## Sn₂CuAg₅ [Pmm2]
rSCAN results
density of states within about 0.4 eV of the Fermi level: 0.263 states/eV per atom

## NbCrAlC [P63mc]
DFT (PBE) results
density of states within about 0.4 eV of the Fermi level: 0.585 states/eV per atom

## Zr2TaNbC2N2 [Pc], 2 + 2 superlattice
r2SCAN meta-GGA results
density of states within about 0.4 eV of the Fermi level: 0.297 states/eV per atom

## PdNiGeSi [Pm], superlattice period 1 + 1
DFT (PBE) results
density of states within about 0.4 eV of the Fermi level: 0.323 states/eV per atom

## V₂WTiO₈ [P2], superlattice period 1 + 1
WC results
density of states within about 0.4 eV of the Fermi level: 0.466 states/eV per atom
spin polarisation near the Fermi level: 93.05 %
largest spin moment on one atom: 1.397 μB

## Pd₂SrAsSb [I4mm]
DFT (PBE) results
density of states within about 0.4 eV of the Fermi level: 0.421 states/eV per atom

## CrB-type NiB
rSCAN results
density of states within about 0.4 eV of the Fermi level: 0.287 states/eV per atom

## TiZrN₂ [P4/mmm], superlattice period 3 + 3
vdW-DF-cx results
density of states within about 0.4 eV of the Fermi level: 0.398 states/eV per atom

## AlCo₂Ti [P4/mmm]
DFT (PBE) results
density of states within about 0.4 eV of the Fermi level: 0.577 states/eV per atom
spin polarisation near the Fermi level: 36.03 %
largest spin moment on one atom: 0.635 μB
measured: AlCo2Ti (Fm-3m): ordered moment = 0.35 μB (for Co)

## Ta₂Ni [Fm3̄m]
DFT (PBEsol) results
density of states within about 0.4 eV of the Fermi level: 1.225 states/eV per atom

## Cu₂Ni₄PtCo [P3m1], superlattice period 1 + 1
DFT (PBE) results
density of states within about 0.4 eV of the Fermi level: 1.180 states/eV per atom
spin polarisation near the Fermi level: -62.77 %
largest spin moment on one atom: 1.799 μB

## W₂Ta₂GeSi₇ [Imm2], superlattice period 1 + 1
DFT (PBEsol) results
density of states within about 0.4 eV of the Fermi level: 0.245 states/eV per atom